Calculated properties

Sc3Si (space group Pnma) was studied in r2SCAN meta-GGA, where its volume per atom equals 21.9 A^3/atom. Sc₂Mn₅ (space group No. 5) was studied in r2SCAN meta-GGA, where its volume per atom equals 16.9 A^3/atom. Within r2SCAN meta-GGA, Y₂MoN₃ (space group No. 26) is found to have a volume per atom of 12.8 A^3/atom. CaTi2O4 (space group I41/a) was studied in r2SCANh, where its volume per atom equals 12.5 A^3/atom. Experimentally, CaTi2O4 (Cmcm) has a volume of 10.87 Å³/atom (diffraction).